First-principles data

orthorhombic scandium oxide (Sc2O3) (Pbcn) by DD-r²SCANH -> theoretical band gap 6.23 eV; vs measured: Sc2O3 (Ia-3): band gap 6.3 eV
TmS2 (P4/nmm) by r²SCAN+rVV10 -> width of the clear window above the lowest plasmon 0.00 eV, width of the hyperbolic range of photon energy 2.05 eV, chroma C* 45, lightness L* 75, redness a* 3, yellowness b* 44
monoclinic F4O5Ta3 (C2/m) by r2SCAN -> energy of formation -3.25 eV/atom
Y3ON (C2/m), spin-orbit: if heavy by r²SCAN with the coupling to phonons -> Sommerfeld coefficient γ in r2SCAN, with any correction for spin-orbit coupling 6.79 mJ/(mol K²)
orthorhombic BaNbO4Tl (P212121) by HSE06 -> theoretical band gap 4.73 eV
monoclinic Ag2HgSSe3Si (Cm), (11-1) face by r²SCAN+rVV10 (remark: perhaps lowered by a distortion) -> surface energy 0.41 J/m2
cubic VW3 (Pm-3n), (100) face by r2SCAN -> surface energy 3.42 J/m2
monoclinic HfMoO11SrV2 (Cc) by r2SCAN -> volume 14.8 Å³/atom
orthorhombic In3KMg3Na2Pb3Se12 (I222) by r2SCAN -> net moment 0.00 μB/atom
cubic N4ScTi3 (Pm-3m) by PBEsol -> energy of formation -1.93 eV/atom
monoclinic scandium(III) sulfide (Sc2S3) (C2/m) by r2SCAN -> energy of formation -2.15 eV/atom; vs measured: Sc2S3 (Fddd): formation enthalpy -1171.5 kJ/mol, or -2.4284 eV/atom (298 K)
orthorhombic RuTcY (Cmcm) by r2SCAN -> net moment 0.00 μB/atom
orthorhombic sodium aluminate (NaAlO2) (Pbca) by r²SCAN, of the electrons alone, at long wavelengths -> birefringence 0.001, refractive index 1.590; vs measured: NaAlO2 (Pna21): refractive index 1.566 (at 589 nm)
monoclinic AgAuNa2O4 (P2/m), temperature: 300 by Boltzmann equation in PET-MAD, on a structure that the potential relaxed and DFT didn't -> share of the lattice thermal conductivity that is tunnelling between modes at 300 K by the Boltzmann equation in a learned potential 2.25 %, share of the heat-carrying phonons' scattering that is by four-phonon collisions at 300 K by the Boltzmann equation in a learned potential 10.4 %, free path beyond which half of the heat is carried at 300 K by the Boltzmann equation in a learned potential 29.8 nm, lattice thermal conductivity along a at 300 K by the Boltzmann equation in a learned potential 2.85 W/(m K), lattice thermal conductivity along b at 300 K by the Boltzmann equation in a learned potential 32.56 W/(m K), lattice thermal conductivity along c at 300 K by the Boltzmann equation in a learned potential 4.47 W/(m K)
trigonal Bi2Mn2Sr (P-3m1) by HSE06 -> theoretical least direct gap 0.94 eV, density 6.65 g/cm³
Suzuki-type Br8Li6Mg, (100) face by r2SCAN -> surface energy 0.17 J/m2
orthorhombic Cd17Ge2Te17 (Pmm2) by r²SCAN+rVV10 -> volume 33.9 Å³/atom
spinel MnO4Rh2 by r²SCAN+U -> largest atomic moment 4.04 μB, magnetisation 0.00 T, lead of parallel spins over the best other order -10 meV per magnetic atom
rhombohedral tantalum carbide (TaC) (R-3m), (01-15) face by r2SCAN -> surface energy 2.60 J/m2; vs measured: TaC (phase not stated): mean surface energy 1.29 J/m² (1373 K)
tetragonal FeMnNi6 (P4/mmm) by PBEsol -> phonon-limited resistivity at 300 K along the best direction 2.98 μΩ cm, mean spin polarisation of a current that phonons alone scatter 84 %, size of the mean spin polarisation of a current that phonons alone scatter 84 %, largest spin polarisation along any direction of a current that phonons alone scatter 85 %
Rb6PdGe4Cl24 (C2/m) by r²SCAN+rVV10 -> volume 28.7 Å³/atom
triclinic Br4F10H4Si3Y4 (P-1) by r²SCAN with independent particles and HSE06's gap, at 589 nm -> birefringence at 589 nm, if that lies below the direct gap 0.112, refractive index at 589 nm, if that lies below the direct gap 1.78
triclinic Al2La8LuO24Sc5 (P-1) by r2SCAN -> shear modulus 86 GPa
orthorhombic CeCuRbSe3 (Cmcm) by HSE06 -> theoretical least direct gap 1.80 eV